Simulation summary

According to HSE06, monoclinic Cu2GeS3 has a calculated E_g (direct) of 1.208 eV. Experiment gives Cu2GeS3 (Cc) a band gap of 1.59 eV (exciton photoluminescence). At the HSE06@PBE level, tetragonal SrPbAl4Te8 (#89) shows a calculated E_g (direct) of 2.268 eV. At the HSE06 level, tetragonal SnF2 (#92) (-1.6% uniaxial deformation along [100]) shows a calculated E_g (direct) of 4.962 eV. At the PBE level, monoclinic CuGa2Al3O8 (#8) (sheared by +3.38% between the [001] and [010] axes) (remark: doubtful: the gap is so narrow that the bands may be crossed or inverted) shows a calculated E_g (direct) of 0.051 eV.